Benchmark for C6H6BrN5 (P21)

Volume
- calculated, r2SCAN+rVV10: 11.08 Å³/atom
- lab: 11.60 Å³/atom (298 K, diffraction)